According to LDA, LaYP2 (P4/mmm) has a C33 of 212.9 GPa, a C44 of 40.92 GPa, a polycrystalline Poisson's ratio ν (Hill average) of 0.237, a longitudinal wave velocity of the polycrystalline aggregate of 5.706 km s⁻¹, a transverse wave speed cT in a polycrystalline solid of 3.349 km s⁻¹ and a Debye characteristic temperature from elastic data of 383.4 K.
According to PBEsol, zinc-blende Si0.5Ge0.5 (pressurized to 1 GPa) has a volume of 21.2 Å3/atom.
At the PBEsol level, InCoF4 (P-43m) (on the lattice of InTiF4) (remark: doubtful) shows an electron spin polarization in an energy window around EF of -99.14 %.
At the HSE06 level, GeTi3O8 (P312) (-4.5% axial strain in the [0001] direction) shows a theoretical lowest direct band-gap energy E_dir of 5.262 eV.
At the PET-OMAD-S (machine-learned potential) level, zinc-blende CdSe shows a volume of 28.1 Å3/atom. As measured, CdSe (P63mc) has a volume of 28.05 Å³/atom (diffraction).
According to SCAN, InGaAsSb (Pmm2) (under biaxial strain of +0.75% in the (010) plane) has a strain-induced change in total energy of 0.977 meV per atom and a mean in-plane stress σ∥ (positive = tensile) of 0.808 GPa.
According to PET-MAD-S 1.6+D3(BJ) (machine-learned potential), demicheleite-(Br) (BiSBr) (Pnma) has a volume of 27.5 Å3/atom. Experiment gives BiSBr (Pnma) a volume of 26.00 Å³/atom (diffraction).
According to PBE+D3(BJ), In3GaSe2S2 (R3m) (under biaxial strain of +1% in the (0001) plane) has an electron effective mass m* of 0.15 m_e.